Simulation summary

Compound & Symmetry & System & Method & Remark & Result & measured \\
\hline
interface of InxGa1−xAs (x = 0.6875) with Al0.5Ga0.5As0.5625Sb0.4375 (substrate: In0.25Ga0.75As(001)) & - & - & HSE06 + spin-orbit coupling & - & conduction band step from In0.6875Ga0.3125As to Al0.5Ga0.5As0.5625Sb0.4375 1.02 eV; valence band step from Al0.5Ga0.5As0.5625Sb0.4375 to In0.6875Ga0.3125As -0.114 eV; computed E_g(In0.6875Ga0.3125As) 0.505 eV; computed E_g(Al0.5Ga0.5As0.5625Sb0.4375) 1.41 eV & - \\
Cu(100)/orthorhombic CaSnO3(010) & - & - & r2SCAN+rVV10 with HSE06 band edges & this method failed a lab check: a barrier's change between two metals on one substrate & n-SBH 1.29 eV; p-SBH 2.92 eV & - \\
BiInMgO6Zn & Pna2_1, orthorhombic & - & r²SCAN & - & bulk modulus B_0 140 GPa & - \\
HfIn2RhRu2 & P4/mmm, tetragonal & partner: GaN(10-10) & r²SCAN & - & work of adhesion to GaN(10−10) (r2SCAN) 2.66 J/m^2; W_adh/(2γ_film) on GaN(10−10) calculated with r²SCAN 0.58 & - \\
BHf2Si & I4_1md, tetragonal & - & r²SCAN & - & total magnetic moment per atom 0.00 Bohr magnetons per atom & - \\
LiCl(100)/KPrO2(10-14) interface & - & - & r2SCAN+rVV10 & - & separation work 0.767 J/m^2; closest atomic contact across the interface 1.92 Å; interface dipole barrier 2.04 eV & - \\
1L Sb2Te3 on a Ru(0001) electrode & - & - & r2SCAN+rVV10 with HSE06 band edges & the sheet didn't stay whole; this method failed a lab check: a barrier's change between two contacts, against spectra & n-SBH -0.316 eV; p-SBH 1.05 eV & - \\
Zr2AlB2 & P-6m2 & - & r²SCAN & - & total magnetic moment per atom 0.00 Bohr magnetons per atom & - \\
Pt(111)/PbI2(0001) [4H polytype] interface & - & - & r2SCAN+rVV10 & - & closest atomic contact across the interface 2.74 Å; interface dipole barrier 1.19 eV & - \\
WSe2(0001)/rhombohedral Ga2O3(0001) heterojunction & - & - & r2SCAN+rVV10 with HSE06 band edges & - & valence band step from Ga2O3 to WSe2 2.14 eV; conduction band step from Ga2O3 to WSe2 -1.08 eV & - \\
InOSc3 & P6_3/mmc, hexagonal & - & r²SCAN & - & shear modulus μ 66 GPa; elastic modulus (E) 162 GPa & - \\
Sc2C(01-11)/LiCl(100) interface & - & - & r2SCAN+rVV10 & this method failed a lab check: work of separation & separation work 0.450 J/m^2 & - \\
P4/mbm KAlF4(001) on I-42m Zr3GeO8(001) & - & - & r2SCAN+rVV10 with HSE06 band edges & - & valence band step from Zr3GeO8 to KAlF4 -0.148 eV; conduction band step from Zr3GeO8 to KAlF4 3.83 eV & - \\
B8SiTa2Zr3 & P-6m2, hexagonal & - & r²SCAN & - & calculated density 8.20 g/cm3; E_hull (compound itself excluded from the hull) 39 meV atom⁻¹; cohesive energy 7.13 eV per atom; Fermi-level density of states 0.16 per eV per atom & - \\
GaIr6Ta (1 1 0) surface & Fm-3m, cubic & - & r²SCAN & - & E_surf 2.73 J/m^2 & - \\
bilayer with SnSe2 on top of GeS & - & - & HSE06 with r2SCAN's spin-orbit shift & - & computed E_g(GeS) 2.38 eV; computed E_g(SnSe2) 1.45 eV & - \\
interface of AgNbO3 with SrSnO3 (substrate: PrScO3(001)) & - & - & a dielectric-dependent hybrid + spin-orbit coupling & this method failed a lab check: barrier for electrons & conduction band step from AgNbO3 to SrSnO3 0.721 eV & - \\
Mo(110) on top of tungsten carbide-type MoC(10−10) & - & - & r2SCAN+rVV10 & - & ideal work of separation (W_sep) 5.96 J/m^2; work of adhesion W_ad (at most 2γ_metal) 5.96 J/m^2; wetting angle θ 39.8 deg; interfacial distance 1.56 Å & - \\
interface of ZnxCd1−xSe (x = 0.125) with MgSe1−xTex (x = 0.25) (substrate: Zn0.25Cd0.75Se(001)) & - & - & HSE06 + spin-orbit coupling & - & conduction band step from Zn0.125Cd0.875Se to MgSe0.75Te0.25 1.23 eV; valence band step from MgSe0.75Te0.25 to Zn0.125Cd0.875Se 0.254 eV; computed E_g(Zn0.125Cd0.875Se) 1.44 eV; computed E_g(MgSe0.75Te0.25) 2.92 eV & - \\
hexagonal InNi3 & - & - & r²SCAN & - & ΔH_f -0.06 eV per atom & formation enthalpy -46.93 kJ/mol, or -0.1216 eV/atom (298.15 K, experimental value quoted from Schmid) \\
FHfN & C222_1, orthorhombic & - & r²SCAN & - & atomic volume 13.1 Å³ per atom & - \\
PbYTaO6 & P2/c & - & r²SCAN & - & computed smallest direct band-gap energy E_g,dir 1.32 eV & - \\
Nb(110) on top of TaN-terminated ε-Fe2N-type Ta2N(11−21) & - & - & r2SCAN+rVV10 & - & ideal work of separation (W_sep) 4.21 J/m^2; work of adhesion W_ad (at most 2γ_metal) 4.21 J/m^2; wetting angle θ 45.6 deg; interfacial distance 2.19 Å & - \\
NbRu(111)/KTaO3(110) interface & - & - & r2SCAN+rVV10 & this method failed a lab check: work of separation & separation work 2.11 J/m^2 & - \\